La₂Cu₂O₅ (C2/c, monoclinic) / r2SCAN+U / volume per atom: 13.0 Å^3/atom; vs experiment: La2Cu2O5 (Pbam): volume 12.52 Å³/atom (296 K, diffraction)
lonsdaleite Si, (112̄0)-oriented surface / DFT-r2SCAN / E_surf: 1.45 J/m2; vs experiment: Si (Fd-3m): surface energy 1.24 J/m²